How well do first-principles methods describe C3H5Cl5NNb (Pna21)?

Volume. Calculations give 16.92 Å³/atom with r²SCAN+rVV10, 17.42 Å³/atom with PET-MAD-S 1.6+D3(BJ) (machine-learned potential), 17.1 Å³/atom with HSE06+D3(BJ), 16.87 Å³/atom with rVV10 and 17.16 Å³/atom with r²SCAN+D3(BJ). In the lab it is 18.20 Å³/atom (293 K, diffraction).